{"compound": "rhombohedral SnSi4C5", "space_group": "No. 160", "system": "+3% uniaxial strain along [11-20]", "method": "PET-OMat-S (machine-learned potential)", "cell volume per atom [Å3/atom]": 12}
{"compound": "Mn4GaAlC2", "space_group": "P-6m2", "method": "optB88-vdW", "remark": "doubtful: it includes the strain energy of another functional's geometry", "ΔEf [eV per atom]": -0.2}
{"compound": "trigonal InGaN2", "space_group": "No. 156", "system": "+2% biaxial strain in the (0001) plane", "method": "GFN1-xTB (tight binding)", "cell volume per atom [Å3/atom]": 15}
{"compound": "tetragonal HfZrO4", "space_group": "No. 115", "method": "DFT-r2SCAN", "remark": "doubtful: it includes the strain energy of another functional's geometry", "ΔEf [eV per atom]": -3.8}
{"compound": "rock salt InN", "space_group": "No. 225", "method": "PET-OMAD-S (machine-learned potential)", "remark": "without LO-TO splitting", "highest Γ-point phonon frequency [cm⁻¹]": 296, "experiment": "InN (F-43m): highest zone-centre phonon = 457 cm⁻¹ (film, Raman scattering)"}
{"compound": "tetragonal PbBaZr2O6", "space_group": "No. 123", "system": "-2% uniaxial strain along [100]", "method": "DFT-HSE06", "calculated lowest direct bandgap [eV]": 4.701}
{"compound": "ZrAg", "space_group": "P4/nmm", "system": "on the lattice of TiAg", "method": "DFT-r2SCAN", "remark": "doubtful", "average DOS within approximately ±0.2 eV of the Fermi level [states/eV per atom]": 0.527, "mean Fermi speed [10⁵ m/s]": 4.288}
{"compound": "Bi2BrICl4", "system": "two-dimensional structure, +1% biaxial strain in its plane", "method": "DFT-PBE", "remark": "doubtful", "conduction band minimum below the vacuum level [eV]": 4.2}
{"compound": "tetragonal HfSn3O8", "space_group": "No. 121", "system": "at 10 GPa", "method": "optB88-vdW", "conduction-band effective mass [m_0]": 0.25}
{"compound": "Sc3V3Tl2C2", "space_group": "P-4m2", "system": "+1% biaxial strain in the (110) plane", "method": "DFT (LDA)", "magnetization M [Bohr magnetons per atom]": 0.3}
{"compound": "hexagonal BN", "system": "+0.5% biaxial strain in the (0001) plane", "method": "rev-vdW-DF2", "lattice parameter a [Å]": 2.522, "cell parameter along the c axis [Å]": 6.553, "density ρ [g/cm³]": 2.282, "nearest-neighbor distance averaged over all atoms [Å]": 1.456, "minimum first-shell coordination distance d_min of N [Å]": 1.456, "longest N–neighbour distance in the first coordination sphere [Å]": 1.456, "experiment": "unstrained BN (hexagonal layered, AA' stacking, P63/mmc): a = 2.507, c = 6.671 Å (300 K, synchrotron powder XRD); unstrained BN (hexagonal, P63/mmc): density = 2.27 g/cm³ (ceramic, sintered)"}
{"compound": "Cd3In2SnO8", "space_group": "Cm", "system": "-0.8% biaxial strain in the (010) plane", "method": "SevenNet-l3i5+D3(BJ) (machine-learned potential)", "cell volume per atom [Å3/atom]": 14}